HSE06 predicts that the (010) facet of RbGeF2Cl [P21/m] (9.0 Å slab) has an ionization energy of 6.53 eV.
PBEsol gives TaRuFeAl [F-43m] a lowest zone-center optical phonon frequency (negative if imaginary) of 189.8 1/cm.
optPBE-vdW gives MgSnIn4Se8 [R3m] a mean density of states in a window of roughly ±0.4 eV centred on EF of 0.220 states/eV per atom.
r2SCAN predicts that a substitutional sulfur impurity at the oxygen site (2-fold site) in WInO4 [P21/c] (1/16 substitution) has a length of lattice vector a of 5.794 Å, a cell parameter along the b axis of 4.847 Å, a c-axis lattice parameter of 5.862 Å, an average distance from the impurity site to the 2 nearest atoms of 2.312 Å and a relative change in volume per atom of 5.431 %.
HSE06 predicts that the (10-10) surface of Sc3FeGa3Sn2 [P-62m] (12.0 Å film) has a work function φ of 3.55 eV.
HSE12 gives the (11-20) facet of CuHfNS [R-3m] (9.0 Å slab) an electron affinity χ of 3.68 eV.
rMS-RPBEl predicts that Mg5LaY2 [I4/mmm] has a mean density of states in a window of roughly ±0.4 eV centred on EF of 0.752 states/eV per atom.
LDA gives ScIn3Ti2Zn2N2 [Fmmm] a calculated energy band gap of 0.00 eV.
sX-LDA predicts that a slab model of the (11-20) surface of ZnAlPS (~13 Å thick, indexed on the ordered crystal's axes, outermost P replaced by As) has a calculated direct band gap of 2.365 eV.
PET-OMat-S (machine-learned potential) predicts that a neutral Ti-on-Nb antisite (next to 2 Cu, 8 Nb and 4 Ti) in TiNb2Cu [P4mm] (32-atom cell, from the pure elements) has a defect formation enthalpy ΔHf of 0.14 eV.
r2SCAN predicts that a substitutional copper impurity at the nickel site (next to 5 Co, 4 Ni and 3 Pd) in Co4Pd3Ni3 [Cm] (1/9 substitution) has a mean density of states in a window of roughly ±0.4 eV centred on EF of 0.943 states/eV per atom, a spin polarization near the Fermi level of -71.56 %, a net magnetic moment of the simulation cell (spin only) of 32.18 μ_B and a highest spin moment of any atom of 2.111 μ_B.
N12 gives Hf3Co7Ni2 [C2/m] a mean density of states in a window of roughly ±0.4 eV centred on EF of 1.215 states/eV per atom, a spin polarization near the Fermi level of -26.78 % and a highest spin moment of any atom of 0.894 μ_B.
LDA gives a neutral tantalum antisite on the aluminum site (site 1 of 2) in Al2TaNbO8 [C2] (24-site supercell) (remark: doubtful: the moment doesn't fit the electron count, so bands are partly filled on this k-mesh) a net magnetic moment of the simulation cell (spin only) of 0.642 μ_B and a highest spin moment of any atom of 0.487 μ_B.
HSE06 gives the (10-11) facet of Ta7V6 [R-3m] (12.9 Å slab) (remark: doubtful: it includes the strain energy of another functional's geometry) a surface energy σ of 2.86 J/m².
r2SCAN predicts that a substitutional niobium impurity at the gallium site in delafossite copper(I) gallium oxide [R-3m] (Nb doping level: 14.3%) (remark: doubtful: differences from other cells or methods may come from unequal k-meshes, smearings or other settings) has a highest spin moment of any atom of 1.336 μ_B.
HSE06 predicts that a substitutional oxygen impurity at the sulfur site in Cs2SeS2 [Cmc21] (1/12 substitution) has a calculated widest band gap in the vicinity of the Fermi level of 2.024 eV and a calculated ε(lowest unoccupied) − ε(highest occupied) of 2.024 eV.
LDA predicts that a substitutional tungsten impurity at the copper site in Cu3N (cuprous nitride) [Pm-3m] (1/24 substitution) (remark: doubtful: the moment doesn't fit the electron count, so bands are partly filled on this k-mesh) has a net magnetic moment of the simulation cell (spin only) of 1.407 μ_B and a highest spin moment of any atom of 0.838 μ_B.
SevenNet-0+D3(BJ) (machine-learned potential) predicts that Na5HF4 [C2/m] has a formation enthalpy of -2.27 eV per atom.
r2SCAN gives Al substituting for Si in YPt2Si [Pnma] (1 in 8) a length of lattice vector a of 7.312 Å, a cell parameter along the b axis of 6.939 Å, a c-axis lattice parameter of 5.530 Å, an average distance from the impurity site to the 9 nearest atoms of 2.713 Å and a relative change in volume per atom of 0.548 %.
PBEsol predicts that nadorite (PbSbO2Cl) has a length of lattice vector a of 5.590 Å, a cell parameter along the b axis of 12.08 Å, a c-axis lattice parameter of 5.439 Å, a D_calc of 7.170 g/cm3, an average nearest-neighbour interatomic distance of 2.387 Å and an average distance from Pb to its 4 nearest neighbors of 2.499 Å. Measurements on it find a = 5.603, b = 12.245, c = 5.448 Å (diffraction, on the paper's own axes) and a density of 7.02 g/cm³ (nadorite, single crystal, measured specific gravity).
LDA predicts that L12 NbIr3 has a mean density of states in a window of roughly ±0.4 eV centred on EF of 0.439 states/eV per atom.
HSE06 gives Zn2SnS4 [P-42m] a calculated energy band gap of 2.42 eV.
BEEF-vdW predicts that the (001) facet of HfAs [Cmcm] (10.9 Å slab) has a surface energy σ of 1.86 J/m².
HSE06+D3(BJ) gives TiSnS2Se2 [P-3m1] a calculated widest band gap in the vicinity of the Fermi level of 0.552 eV and a calculated ε(lowest unoccupied) − ε(highest occupied) of 0.552 eV.